Calculated properties

Task: estimate the HSE06 result for Y2NiZnC (space group P4/mmm).
Answer: bulk modulus 101 GPa

Task: estimate the PET-MAD-S 1.6 (machine-learned potential) result for HfInNaF6 (space group P312).
Answer: bulk modulus 25 GPa

Task: estimate the PBEsol result for Pt3Rh6MoCr2 (space group C2/m).
Answer: bulk modulus 278 GPa

Q: What does PBEsol give for Y2LaCs3S6 (space group Cm)?
A: The bulk modulus is 42 GPa.

Task: estimate the PET-OMAD-S (machine-learned potential) result for AlGaCa2 (space group Cmcm).
Answer: bulk modulus 41 GPa

Task: estimate the PBEsol result for barium orthothiophosphate (space group R-3m).
Answer: bulk modulus 42 GPa

Q: What does HISS give for Mg2Ge2P3As (space group C2)?
A: The bulk modulus is 74 GPa.

Q: What does PBEsol give for AlGaScN3 (space group Imm2)?
A: The bulk modulus is 227 GPa.

Q: What does r²SCAN give for Fe3Ni2 (space group Immm) (remark: doubtful: it relaxed to a cell whose proportions differ from the given one's by over 8%)?
A: The bulk modulus is 183 GPa.
Experiment gives Fe0.60Ni0.40 (alloy, Fm-3m) a bulk modulus of 129 GPa (paramagnetic-state modulus).

Q: What does PET-MAD-S 1.6 (machine-learned potential) give for TaOsP (space group P-62m)?
A: The bulk modulus is 256 GPa.

Q: What does PET-OMat-S (machine-learned potential) give for Ni5Ta (space group P-62m)?
A: The bulk modulus is 213 GPa.

Task: estimate the PBEsol result for AlHfNi6 (space group P-6m2).
Answer: bulk modulus 200 GPa

Q: What does PBEsol give for Cu2FeSr3O6 (space group C2/m)?
A: The bulk modulus is 119 GPa.

Q: What does r²SCAN give for chalcopyrite CdGeP2 (space group I-42d)?
A: The bulk modulus is 74 GPa.

Task: estimate the PET-OMat-S (machine-learned potential) result for TaYGe (space group P4/nmm).
Answer: bulk modulus 98 GPa

Q: What does PET-OMat-S (machine-learned potential) give for NiTaSi4 (space group R-3m)?
A: The bulk modulus is 138 GPa.

Task: estimate the PET-OMat-S (machine-learned potential) result for Pb3Ti4Y4Ge (space group I4mm).
Answer: bulk modulus 71 GPa

Q: What does MACE-MPA-0 (machine-learned potential) give for NbKS3 (space group R-3)?
A: The bulk modulus is 24 GPa.

Task: estimate the HSE06 result for Zn5GaAg (space group P4/mmm).
Answer: bulk modulus 64 GPa

Task: estimate the PET-MAD-S 1.6 (machine-learned potential) result for Zn2TiGe (space group P4/mmm).
Answer: bulk modulus 105 GPa

Q: What does PET-OMat-S (machine-learned potential) give for Ca2SrSi (space group P4/mmm)?
A: The bulk modulus is 23 GPa.

Task: estimate the PET-OMAD-S (machine-learned potential) result for BaTiS3 (space group C2/m).
Answer: bulk modulus 45 GPa
As measured, BaTiS3 (P63/mmc) has a bulk modulus of 55.4 GPa (powder, synchrotron XRD in a diamond anvil cell).

Task: estimate the PET-OMAD-S (machine-learned potential) result for W2GaP (space group P4mm).
Answer: bulk modulus 196 GPa

Q: What does PBEsol give for CdBaO2 (space group R-3m)?
A: The bulk modulus is 101 GPa.